DFT results

At the PBEsol on HSE06 bands + spin-orbit coupling level, Ga2 Ru1 in Fddd shows a spherically averaged electron mobility μn (300 K) of 14.38 cm²/(V s), an average in-plane electron mobility at 300 K (strain plane) of 11.89 cm²/(V s), an out-of-plane component of the electron mobility μn under in-plane strain (300 K) of 19.36 cm²/(V s), a hole mobility μh at 300 K (averaged over directions) of 696.9 cm²/(V s), a mean μp within the strained plane at T = 300 K of 711.8 cm²/(V s) and a hole mobility μh normal to the plane of strain at 300 K of 667.0 cm²/(V s). In experiments on it, the hole mobility is 129 cm²/(V s) (polycrystal, 95% dense, 1.1e+18 carriers per cm³, 300 K, Hall mobility, Hall effect).
According to PBEsol on HSE06 bands + spin-orbit coupling, ZnO (zinc oxide) in R3m (uniaxial strain ∥ [0001]: +4.5%) has a spherically averaged electron mobility μn (300 K) of 370.5 cm²/(V s), an electron mobility parallel to the applied stress at 300 K of 408.2 cm²/(V s) and an average electron mobility perpendicular to the stress at 300 K of 351.7 cm²/(V s). In the lab, unstrained ZnO (P63mc) shows an electron mobility of 190 cm²/(V s) (298 K).
At the PBEsol on HSE06 bands + spin-orbit coupling level, In1 N4 Sc2 Y1 in R3m shows a spherically averaged electron mobility μn (300 K) of 235.3 cm²/(V s), an in-plane (basal) electron mobility at 300 K of 253.9 cm²/(V s), an electron mobility along the c axis at 300 K of 198.1 cm²/(V s), a hole mobility μh at 300 K (averaged over directions) of 144.4 cm²/(V s), a hole mobility in the ab plane at 300 K of 122.8 cm²/(V s) and a hole mobility along the c axis at 300 K of 187.4 cm²/(V s).
At the PBEsol on HSE06 bands + spin-orbit coupling level, Cd1 O4 Zn3 in R3̄m shows a spherically averaged electron mobility μn (300 K) of 430.9 cm²/(V s), an in-plane (basal) electron mobility at 300 K of 427.6 cm²/(V s) and an electron mobility along the c axis at 300 K of 437.4 cm²/(V s).
At the PBEsol on HSE06 bands + spin-orbit coupling level, C3 Ge5 in I4̄2m (remark: doubtful) shows a spherically averaged electron mobility μn (300 K) of 3073 cm²/(V s) and an in-plane (basal) electron mobility at 300 K of 3271 cm²/(V s).
At the PBEsol on HSE06 bands + spin-orbit coupling level, half-Heusler ZrRhSb (+1% isotropic strain within the (110) plane) shows a spherically averaged electron mobility μn (300 K) of 29.80 cm²/(V s), an average in-plane electron mobility at 300 K (strain plane) of 30.56 cm²/(V s), an out-of-plane component of the electron mobility μn under in-plane strain (300 K) of 28.29 cm²/(V s), a hole mobility μh at 300 K (averaged over directions) of 215.1 cm²/(V s), a mean μp within the strained plane at T = 300 K of 151.9 cm²/(V s) and a hole mobility μh normal to the plane of strain at 300 K of 341.3 cm²/(V s).
According to PBEsol on HSE06 bands + spin-orbit coupling, 2H-zinc sulphide (under +3% shear between [0001] and [112̄0]) has a spherically averaged electron mobility μn (300 K) of 437.4 cm²/(V s) and a hole mobility μh at 300 K (averaged over directions) of 45.31 cm²/(V s). In the lab, unstrained ZnS (phase not stated) shows a hole mobility of 10 cm²/(V s) (300 K, high purity). In the lab, unstrained ZnS (zincblende, F-43m) shows an electron mobility of 165 cm²/(V s) (300 K, intrinsic).
At the PBEsol on HSE06 bands + spin-orbit coupling level, rutile SnO2 in P42/mnm shows a spherically averaged electron mobility μn (300 K) of 378.2 cm²/(V s), an in-plane (basal) electron mobility at 300 K of 324.6 cm²/(V s), an electron mobility along the c axis at 300 K of 485.3 cm²/(V s), an electron mobility parallel to the applied stress at 300 K of 485.3 cm²/(V s) and an average electron mobility perpendicular to the stress at 300 K of 324.6 cm²/(V s). Experiment gives SnO2 (P42/mnm) an electron mobility of 240 cm²/(V s) (approximate), an electron mobility of 240 cm²/(V s) (rutile, single crystal, 300 K, Hall mobility) and an electron mobility of 240 cm²/(V s) (single crystal, 295 K, Hall mobility, Hall effect).
According to PBEsol on HSE06 bands + spin-orbit coupling, Sc2InAlN4 in R-3m (+2% uniaxial strain along [0001]) has a spherically averaged electron mobility μn (300 K) of 226.2 cm²/(V s), an electron mobility parallel to the applied stress at 300 K of 222.9 cm²/(V s), an average electron mobility perpendicular to the stress at 300 K of 227.8 cm²/(V s), a hole mobility μh at 300 K (averaged over directions) of 104.7 cm²/(V s), a μp (∥ stress, 300 K) of 181.3 cm²/(V s) and a μp (⊥ stress, avg., 300 K) of 66.31 cm²/(V s).
At the PBEsol on HSE06 bands + spin-orbit coupling level, Al1 N2 Sc1 in P4/mmm (remark: doubtful: the result may have an error that comes from the set-up or the analysis) shows a spherically averaged electron mobility μn (300 K) of 439.4 cm²/(V s), an in-plane (basal) electron mobility at 300 K of 627.8 cm²/(V s) and an electron mobility along the c axis at 300 K of 62.39 cm²/(V s).
According to PBEsol on HSE06 bands + spin-orbit coupling, BP (boron phosphide) in R3̄m has a spherically averaged electron mobility μn (300 K) of 520.0 cm²/(V s), an in-plane (basal) electron mobility at 300 K of 432.6 cm²/(V s) and an electron mobility along the c axis at 300 K of 694.9 cm²/(V s). As measured, BP (F-43m) has an electron mobility of 40 cm²/(V s) (300 K). As measured, BP (zincblende, F-43m) has an electron mobility of 120 cm²/(V s) (300 K, drift mobility).
At the PBEsol on HSE06 bands + spin-orbit coupling level, Cd1 S2 Zn1 in R3m (uniaxial strain ∥ [0001]: -0.8%) shows a spherically averaged electron mobility μn (300 K) of 401.8 cm²/(V s), an electron mobility parallel to the applied stress at 300 K of 419.3 cm²/(V s), an average electron mobility perpendicular to the stress at 300 K of 393.0 cm²/(V s), a hole mobility μh at 300 K (averaged over directions) of 34.24 cm²/(V s), a μp (∥ stress, 300 K) of 19.05 cm²/(V s) and a μp (⊥ stress, avg., 300 K) of 41.84 cm²/(V s).
According to PBEsol on HSE06 bands + spin-orbit coupling, Ge1 Si1 in Pmma (+1.5% isotropic strain within the (010) plane) (remark: doubtful) has a spherically averaged electron mobility μn (300 K) of 16460 cm²/(V s), an average in-plane electron mobility at 300 K (strain plane) of 21100 cm²/(V s), an out-of-plane component of the electron mobility μn under in-plane strain (300 K) of 7164 cm²/(V s), a hole mobility μh at 300 K (averaged over directions) of 3188 cm²/(V s), a mean μp within the strained plane at T = 300 K of 1417 cm²/(V s) and a hole mobility μh normal to the plane of strain at 300 K of 6730 cm²/(V s).
According to PBEsol on HSE06 bands + spin-orbit coupling, MgZnO2 in P-4m2 (-3% biaxial strain in the (001) plane) has a spherically averaged electron mobility μn (300 K) of 185.9 cm²/(V s), an average in-plane electron mobility at 300 K (strain plane) of 187.1 cm²/(V s) and an out-of-plane component of the electron mobility μn under in-plane strain (300 K) of 183.5 cm²/(V s).
According to PBEsol on HSE06 bands + spin-orbit coupling, GaN (gallium nitride) has a spherically averaged electron mobility μn (300 K) of 1773 cm²/(V s), an in-plane (basal) electron mobility at 300 K of 1824 cm²/(V s), an electron mobility along the c axis at 300 K of 1671 cm²/(V s), an electron mobility parallel to the applied stress at 300 K of 1824 cm²/(V s), an average electron mobility perpendicular to the stress at 300 K of 1747 cm²/(V s) and a hole mobility μh at 300 K (averaged over directions) of 63.06 cm²/(V s). In the lab, GaN (P63mc) shows an electron mobility of 900 cm²/(V s) (bulk material), an electron mobility of 900 cm²/(V s) (bulk), an electron mobility of 0.1 m²/(V s), or 1000 cm²/(V s) (wurtzite, 300 K) and a hole mobility of 30 cm²/(V s) (wurtzite).
At the PBEsol on HSE06 bands + spin-orbit coupling level, rocksalt strontium sulfide in Fm3̄m (uniaxial strain ∥ [111]: +1.6%) shows a spherically averaged electron mobility μn (300 K) of 50.77 cm²/(V s), an electron mobility parallel to the applied stress at 300 K of 50.77 cm²/(V s) and an average electron mobility perpendicular to the stress at 300 K of 50.77 cm²/(V s).
According to PBEsol on HSE06 bands + spin-orbit coupling, Be1 Os1 Si1 in I4mm has a spherically averaged electron mobility μn (300 K) of 222.5 cm²/(V s), an in-plane (basal) electron mobility at 300 K of 170.5 cm²/(V s), an electron mobility along the c axis at 300 K of 326.4 cm²/(V s), a hole mobility μh at 300 K (averaged over directions) of 572.9 cm²/(V s), a hole mobility in the ab plane at 300 K of 408.4 cm²/(V s) and a hole mobility along the c axis at 300 K of 902.1 cm²/(V s).
At the PBEsol on HSE06 bands + spin-orbit coupling level, Al2SSe2 in Cm shows a spherically averaged electron mobility μn (300 K) of 120.5 cm²/(V s) and a hole mobility μh at 300 K (averaged over directions) of 20.41 cm²/(V s).
According to PBEsol on HSE06 bands + spin-orbit coupling, WSSe in R3m (at 2 GPa) has a spherically averaged electron mobility μn (300 K) of 782.4 cm²/(V s), an in-plane (basal) electron mobility at 300 K of 720.7 cm²/(V s), an electron mobility along the c axis at 300 K of 905.7 cm²/(V s), a hole mobility μh at 300 K (averaged over directions) of 533.5 cm²/(V s), a hole mobility in the ab plane at 300 K of 653.4 cm²/(V s) and a hole mobility along the c axis at 300 K of 293.9 cm²/(V s).
At the PBEsol on HSE06 bands + spin-orbit coupling level, AlN (aluminum nitride) (under +4.5% shear between [11̄00] and [112̄0]) shows a spherically averaged electron mobility μn (300 K) of 845.6 cm²/(V s) and a hole mobility μh at 300 K (averaged over directions) of 57.99 cm²/(V s). Experimentally, unstrained AlN (P63mc) has an electron mobility of 426 cm²/(V s). Experimentally, unstrained AlN (wurtzite, P63mc) has a hole mobility of 14 cm²/(V s) (highest value).
According to PBEsol on HSE06 bands + spin-orbit coupling, MgZn2O3 in I4/mmm (+2.25% biaxial strain in the (001) plane) has a spherically averaged electron mobility μn (300 K) of 250.2 cm²/(V s), an average in-plane electron mobility at 300 K (strain plane) of 250.2 cm²/(V s) and an out-of-plane component of the electron mobility μn under in-plane strain (300 K) of 250.1 cm²/(V s).
At the PBEsol on HSE06 bands + spin-orbit coupling level, C4 Si3 Ti1 in Amm2 (uniaxial strain ∥ [010]: +0.75%) shows a spherically averaged electron mobility μn (300 K) of 639.5 cm²/(V s) and an electron mobility parallel to the applied stress at 300 K of 486.6 cm²/(V s).
According to PBEsol on HSE06 bands + spin-orbit coupling, Ge1 S1 Se1 Sn1 in R3m (under 0.5 GPa) (remark: doubtful) has a spherically averaged electron mobility μn (300 K) of 263.7 cm²/(V s), an in-plane (basal) electron mobility at 300 K of 255.4 cm²/(V s), an electron mobility along the c axis at 300 K of 280.2 cm²/(V s), a hole mobility μh at 300 K (averaged over directions) of 116.6 cm²/(V s), a hole mobility in the ab plane at 300 K of 132.6 cm²/(V s) and a hole mobility along the c axis at 300 K of 84.63 cm²/(V s).
At the PBEsol on HSE06 bands + spin-orbit coupling level, MoN2 in P-6m2 (at 4 GPa) shows a spherically averaged electron mobility μn (300 K) of 859.6 cm²/(V s), an in-plane (basal) electron mobility at 300 K of 1000 cm²/(V s), an electron mobility along the c axis at 300 K of 577.9 cm²/(V s), a hole mobility μh at 300 K (averaged over directions) of 3132 cm²/(V s), a hole mobility in the ab plane at 300 K of 2026 cm²/(V s) and a hole mobility along the c axis at 300 K of 5342 cm²/(V s).
At the PBEsol on HSE06 bands + spin-orbit coupling level, ZnAl2SnN4 in I-4 shows a spherically averaged electron mobility μn (300 K) of 711.2 cm²/(V s), an in-plane (basal) electron mobility at 300 K of 733.2 cm²/(V s), an electron mobility along the c axis at 300 K of 667.2 cm²/(V s), a hole mobility μh at 300 K (averaged over directions) of 34.78 cm²/(V s), a hole mobility in the ab plane at 300 K of 31.15 cm²/(V s) and a hole mobility along the c axis at 300 K of 42.05 cm²/(V s).
At the PBEsol on HSE06 bands + spin-orbit coupling level, Al2 B1 Ga1 N4 in I4̄ shows a spherically averaged electron mobility μn (300 K) of 593.6 cm²/(V s), an in-plane (basal) electron mobility at 300 K of 668.8 cm²/(V s), an electron mobility along the c axis at 300 K of 443.2 cm²/(V s), a hole mobility μh at 300 K (averaged over directions) of 81.63 cm²/(V s), a hole mobility in the ab plane at 300 K of 82.23 cm²/(V s) and a hole mobility along the c axis at 300 K of 80.45 cm²/(V s).
At the PBEsol on HSE06 bands + spin-orbit coupling level, Mg2 O3 Zn1 in I4/mmm (uniaxial strain ∥ [001]: -1.6%) shows a spherically averaged electron mobility μn (300 K) of 261.1 cm²/(V s), an electron mobility parallel to the applied stress at 300 K of 254.8 cm²/(V s) and an average electron mobility perpendicular to the stress at 300 K of 264.2 cm²/(V s).
According to PBEsol on HSE06 bands + spin-orbit coupling, SrTe in P63/mmc (-2.4% uniaxial strain along [11-20]) has a spherically averaged electron mobility μn (300 K) of 51.68 cm²/(V s), an electron mobility parallel to the applied stress at 300 K of 46.18 cm²/(V s), an average electron mobility perpendicular to the stress at 300 K of 54.43 cm²/(V s), a hole mobility μh at 300 K (averaged over directions) of 65.39 cm²/(V s), a μp (∥ stress, 300 K) of 89.31 cm²/(V s) and a μp (⊥ stress, avg., 300 K) of 53.44 cm²/(V s).
According to PBEsol on HSE06 bands + spin-orbit coupling, In1 N4 Sc3 in I4/mmm (uniaxial strain ∥ [001]: -2%) has a spherically averaged electron mobility μn (300 K) of 379.2 cm²/(V s), an electron mobility parallel to the applied stress at 300 K of 86.34 cm²/(V s), an average electron mobility perpendicular to the stress at 300 K of 525.7 cm²/(V s), a hole mobility μh at 300 K (averaged over directions) of 151.0 cm²/(V s), a μp (∥ stress, 300 K) of 4.151 cm²/(V s) and a μp (⊥ stress, avg., 300 K) of 224.4 cm²/(V s).
According to PBEsol on HSE06 bands + spin-orbit coupling, Be2 P4 Si1 Sn1 in I4̄ has a spherically averaged electron mobility μn (300 K) of 528.4 cm²/(V s), an in-plane (basal) electron mobility at 300 K of 643.9 cm²/(V s), an electron mobility along the c axis at 300 K of 297.5 cm²/(V s), a hole mobility μh at 300 K (averaged over directions) of 456.2 cm²/(V s), a hole mobility in the ab plane at 300 K of 464.3 cm²/(V s) and a hole mobility along the c axis at 300 K of 440.0 cm²/(V s).
At the PBEsol on HSE06 bands + spin-orbit coupling level, Al1 Ga3 N4 in P3m1 (-1.2% isotropic strain within the (0001) plane) shows a spherically averaged electron mobility μn (300 K) of 1280 cm²/(V s), an average in-plane electron mobility at 300 K (strain plane) of 1293 cm²/(V s), an out-of-plane component of the electron mobility μn under in-plane strain (300 K) of 1254 cm²/(V s), a hole mobility μh at 300 K (averaged over directions) of 45.88 cm²/(V s), a mean μp within the strained plane at T = 300 K of 62.91 cm²/(V s) and a hole mobility μh normal to the plane of strain at 300 K of 11.83 cm²/(V s). In the lab, Al0.25Ga0.75N (alloy, amorphous) shows an electron mobility of 63.1 cm²/(V s) (film, 4.6e+10 carriers per cm³, Hall mobility, undoped, pulsed laser deposited).
According to PBEsol on HSE06 bands + spin-orbit coupling, In1 S4 Sb1 in I4̄ has a spherically averaged electron mobility μn (300 K) of 66.26 cm²/(V s), an in-plane (basal) electron mobility at 300 K of 68.71 cm²/(V s) and an electron mobility along the c axis at 300 K of 61.35 cm²/(V s).